When trigonal ordered WSe1.25Te0.75 (space group P3m1) (+2% [1-100] uniaxial strain) is calculated with rVV10, the mean atomic volume is 23.5 Å3/atom.
When cubic In4Cr (space group Im-3m) is calculated with r2SCAN, the mean atomic volume is 23.6 Å3/atom.
When CaRuPb2O6 (space group R-3) is calculated with AM05+SOC, the net spin moment is 0.13 μB per atom.
When tetragonal Ag3Y2 (space group I4/mmm) is calculated with SevenNet-0 (machine-learned potential), the G_VRH is 18.96 GPa, the modulus of elasticity (Hill average) is 52.15 GPa, the elastic constant C11 is 84.88 GPa, the elastic constant C12 is 60.34 GPa, the elastic constant C13 is 61.18 GPa and the elastic constant C33 is 91.68 GPa.
We ran PBEsol on orthorhombic BaSnF6 (barium hexafluorostannate) (space group Cmme) and found that its calculated band gap is 4.56 eV.
We ran GW (G0W0 from HSE06) on tetragonal ordered AuBr0.5I0.5 (space group P-421m) (+1% [110] uniaxial strain) and found that its calculated minimum direct band gap is 2.843 eV.
We ran PBEsol on tetragonal KCsTeBr4I2 (space group I-4m2) and found that its electron effective mass is 0.31 m₀.
When tetragonal AcCsF4 (space group P4/mmm) (+2% [001] uniaxial strain) is calculated with rSCAN, the calculated band gap is 6.60 eV.
When AlVGe (space group P4/nmm) is calculated with LDA, the mean atomic volume is 14.8 Å3/atom.
When 1T-TaSe2 (space group P-3m1) (-2% uniaxial strain along [1-100]) is calculated with HSE06+D3(BJ), the mean atomic volume is 19.9 Å3/atom. As measured, unstrained TaSe2 (P63/mmc) has a volume of 21.67 Å³/atom (diffraction).
When Cs2KLa3Te6 (space group C2/m) is calculated with PET-MAD-S 1.6 (machine-learned potential), the lowest optical-branch frequency at the BZ center (negative for an imaginary mode) is 43.58 cm^-1.
We ran MACE-MPA-0+D3(BJ) (machine-learned potential) on tetragonal AgAlS2 (silver aluminum disulfide) (space group P-4m2) and found that its lowest optical-branch frequency at the BZ center (negative for an imaginary mode) is 57.53 cm^-1.
We ran LC-ωPBE on rock-salt magnesia (uniaxial [111] strain of +1.5%, laterally clamped) and found that its calculated band gap is 12.10 eV. Experimentally, unstrained MgO (Fm-3m) has a band gap of 7.8 eV.
We ran BEEF-vdW on cubic ordered Sn0.5Ge2.5N4 (space group F-43m) (remark: without LO-TO splitting) and found that its top zone-centre optical mode is 845 cm^-1.
When monoclinic SnHfO4 (space group C2/c) (+1.5% equibiaxial strain in (100)) is calculated with r2SCAN, the lowest optical-branch frequency at the BZ center (negative for an imaginary mode) is 100.9 cm^-1, the ⟨ε_∞⟩ is 4.552 and the n_avg (long-wavelength limit, mean over directions) is 2.133.
We ran rVV10 on monoclinic Ca2Ge4As3P (space group Pm) and found that its average distance from P to its 3 nearest neighbors is 2.573 Å and its average distance from As to its 3 nearest neighbors is 2.641 Å.
We ran PET-OMat-S (machine-learned potential) on tetragonal HgBa4 (space group I4/m) (fixed Ba4Zn cell) (remark: without LO-TO splitting) and found that its top zone-centre optical mode is 82 cm^-1.
When Ba4Cu3Au (space group P-6m2) is calculated with PBEsol, the mean atomic volume is 34.9 Å3/atom.
When zinc-blende cadmium(II) sulfide (space group F-43m) is calculated with PBEsol on HSE06 bands with spin–orbit coupling, the isotropically averaged electron mobility μ_e at room temperature is 415.4 cm²/Vs, the electron mobility parallel to the applied stress at room temperature is 415.4 cm²/Vs, the electron mobility μ_e at room temperature averaged over directions normal to the stress axis is 415.4 cm²/Vs, the μ_h (300 K, directional average) is 29.71 cm²/Vs, the μ_p (∥ stress, 300 K) is 29.71 cm²/Vs and the average hole mobility perpendicular to the stress at room temperature is 29.71 cm²/Vs. As measured, CdS (F-43m) has an electron mobility of 20 cm²/(V s) (sphalerite). As measured, CdS (wurtzite, P63mc) has a hole mobility of 50 cm²/(V s) (300 K).
We ran LDA on tetragonal Ag5Nb (space group P4/mmm) and found that its calculated band gap is 0.00 eV.
When tetragonal AlP (aluminium phosphide) (space group P42/mnm) is calculated with PBEsol, the calculated band gap is 1.67 eV. In the lab, AlP (zincblende, F-43m) shows a band gap of 2.45 eV (298 K, indirect).
We ran PET-OMAD-S (machine-learned potential) on cubic RhCa2 (space group Fm-3m) and found that its mean atomic volume is 26.2 Å3/atom.
When hexagonal CuNiSr2As2 (space group P-6m2) is calculated with PBEsol (remark: doubtful), the ω_p ∥ c is 0.567 eV.
We ran BEEF-vdW on cubic TlPdTiLi (space group F-43m) and found that its harmonic average of the effective mass of holes over crystal directions is 1.032 m₀, its G_VRH is 36.65 GPa, its modulus of elasticity (Hill average) is 97.14 GPa, its elastic constant C11 is 114.0 GPa and its elastic constant C12 is 81.99 GPa.